Computed values

## LuIn3 [Pm-3m], on the lattice of LaIn3
PET-OMAD-S (machine-learned potential) results
incompressibility: 36 GPa

## Cd3MgS2Se2 [P3m1]
RPBE results
incompressibility: 47 GPa

## antimony tritelluride [R-3m, No. 166]
PBE+D3(BJ) results
incompressibility: 41 GPa
expt.: bulk modulus 40 GPa (equation of state with B' = 4.0)

## VNbC2 [Imma]
PET-OMAD-S (machine-learned potential) results
incompressibility: 285 GPa

## ScIn3O6 [P-3m1]
MACE-MPA-0 (machine-learned potential) results
incompressibility: 147 GPa

## N$_{2}$NbTa [P3m1, No. 156]
PET-OMAD-S (machine-learned potential) results
incompressibility: 249 GPa

## F$_{2}$HY [P4/mmm, No. 123]
DFT (PBE) results
incompressibility: 56 GPa

## AlAsGa$_{3}$Sb$_{3}$ [P3m1, No. 156]
MACE-MPA-0 (machine-learned potential) results
incompressibility: 52 GPa

## CdO$_{2}$Zn [P3m1, No. 156]
DFT (PBE) results
incompressibility: 102 GPa

## w-boron nitride [P6$_{3}$mc, No. 186]
GFN1-xTB (tight binding) results
incompressibility: 388 GPa
expt.: bulk modulus 400 GPa (wurtzite, 300 K)

## InGaAs2 [P3m1], on the lattice of InGaSb2
PET-OMat-S (machine-learned potential) results
incompressibility: 14 GPa

## AlIn$_{2}$N$_{3}$ [Immm, No. 71], same cell size and shape as Sc$_{2}$AlN$_{3}$
PET-MAD-S 1.6 (machine-learned potential) results
incompressibility: 303 GPa

## rutile-type zirconium oxide
rigid-ion Morse (force field) results
incompressibility: 264 GPa
expt.: ZrO2 (ZrO2 type, 7-coordinated, P21/c): bulk modulus 210 GPa

## half-Heusler CdCuSb
DFT (PBE) results
incompressibility: 68 GPa

## Al$_{4}$S$_{2}$SeTe [P3m1, No. 156]
SevenNet-0+D3(BJ) (machine-learned potential) results
incompressibility: 26 GPa

## InN$_{2}$Sc [P-4m2, No. 115]
DFT (PBE) results
incompressibility: 126 GPa